Simulation summary

MN15-L gives BiInSe2 (R3m) a calculated smallest direct gap of 0.811 eV. HISS gives palladium tetrafluoride (PdF4) (Fdd2) (+2.4% biaxial strain in the (001) plane) a calculated smallest direct gap of 3.937 eV. Measurements on Cu2Sc2Sr3O5Se2 (I4/mmm) find a band gap of 2.9 eV. vdW-DF-C09 predicts that Cu2Sc2Sr3O5Se2 (I4/mmm) has a calculated smallest direct gap of 1.535 eV. r2SCAN predicts that Zn4CdMgTe6 (P3m1) has a calculated smallest direct gap of 1.472 eV. N12-SX predicts that GeSi2 (Imma) (at 4 GPa) has a calculated smallest direct gap of 1.635 eV. Experimentally, SiC (3C, F-43m) at ambient pressure has a smallest direct gap of 6.0 eV (298 K). HSE06 gives silicon carbide (SiC) (Imm2) (at 5 GPa) a calculated smallest direct gap of 2.550 eV. LDA predicts that AgRb3Br2 (I4/mmm) has a calculated smallest direct gap of 1.789 eV. LDA predicts that cubic perovskite strontium metasilicate (-2.4% uniaxial strain along [110], other dimensions held) has a calculated smallest direct gap of 4.001 eV. Experiment gives SiO2 (P42/mnm) at ambient pressure an optical gap of 8.75 eV (single crystal, 290 K, optical absorption threshold). HSE06 gives silicon dioxide (SiO2) (P21) (at 16 GPa) a calculated smallest direct gap of 7.987 eV. PBEsol gives MgZnSi2Sb4 (I-4) a calculated smallest direct gap of 0.500 eV. B1WC predicts that Ag3Rb2FrSb2 (R-3m) has a calculated smallest direct gap of 1.978 eV. r2SCAN gives MgCdSe2 (R3m) a calculated smallest direct gap of 1.863 eV.